formula, space group, system, method, atomic volume [Å3/atom], lab value
beta-silicon nitride, "P6₃/m, no. 176", "(0001) biaxial strain, ε = +1.2%", DFT-LDA, 10.5, "unstrained Si3N4 (P63/m): volume = 10.39 Å³/atom (150 K, diffraction)"